Simulation summary

1. CSi4 (space group Imm2), +1.5% biaxial strain in the (001) plane: GFN1-xTB (tight binding) (remark: doubtful: the k-mesh, or the interpolation on it, may be too coarse) D(E) averaged from about 0.2 eV below to about 0.2 eV above E_F 0.050 states/eV per atom
2. LiGeBiSe3 (space group P3m1): hybrid DFT (HSE06) calculated smallest valence-to-conduction band gap at the same k-point 1.375 eV, G_VRH 16.74 GPa, aggregate Young's modulus Y (VRH) 43.98 GPa, elastic tensor component C11 85.94 GPa, elastic tensor component C12 28.91 GPa, elastic tensor component C13 20.97 GPa
3. Cs2NiTeO6 (space group P-3m1): DFT (r2SCAN) elastic tensor component C33 239.5 GPa, elastic tensor component C44 7.30 GPa, Poisson's ratio ν_H in the Hill approximation 0.299
4. Al-Ni compound AlNi7 (space group P2/m): SevenNet-0 (machine-learned potential) G_VRH 72.23 GPa, aggregate Young's modulus Y (VRH) 194.5 GPa, Poisson's ratio ν_H in the Hill approximation 0.346, aggregate compressional wave velocity V_P 6.099 km/s, S-wave velocity of the polycrystalline material 2.958 km/s, Θ_D (elastic) 444.9 K
5. Ta-V compound TaV6 (space group I4/mmm), on the lattice of TaNb6: hybrid DFT (HSE06) D(E) averaged from about 0.2 eV below to about 0.2 eV above E_F 1.415 states/eV per atom
6. CsRbPb2Br6 (cesium rubidium lead bromide) (space group P4/mmm): TASK hole effective mass (harmonic mean over directions) 0.219 m0
7. K2Ag2TiSe4 (potassium silver titanium selenide) (space group C222): hybrid DFT (HSE06) volume per atom 28.6 Å^3/atom
8. H3CdSI3 (space group P1): r2SCAN+D3(BJ) electron effective mass m* 0.29 m0
9. HgSnSTe (space group I-4m2): DFT-PBEsol formation enthalpy -0.21 eV atom⁻¹
10. RbLiGeF6 (space group P312): hybrid DFT (HSE06) calculated smallest valence-to-conduction band gap at the same k-point 8.710 eV, median photon energy of the optical transitions 18.50 eV
11. Sr2UZnO6 (strontium uranium zinc oxide) (space group Fm-3m): hybrid DFT (HSE06) calculated VBM–CBM gap 3.69 eV
12. SrTa2O6 (strontium tantalum oxide) (space group P4/mmm), +2% biaxial strain in the (001) plane: hybrid DFT (HSE06) calculated VBM–CBM gap 3.49 eV; vs experimental value: unstrained SrTa2O6 (Pnma): band gap = 4.4 eV (powder, diffuse-reflection absorption spectroscopy)
13. Ta-Co-Ni-Ga compound TaCoNiGa (space group P-42m): DFT (r2SCAN) calculated VBM–CBM gap 0.00 eV
14. ZnGa4As4S (space group R3m): PET-OMAD-S (machine-learned potential) (remark: without LO-TO splitting) maximum zone-center phonon frequency (no LO-TO splitting) 335 cm⁻¹
15. VPO5 (space group P4/nmm), started as P4/nmm: PET-OMAD-S (machine-learned potential) compression modulus 51 GPa
16. RbCuScF6 (rubidium copper scandium fluoride) (space group P312): DFT (r2SCAN) volume per atom 17.1 Å^3/atom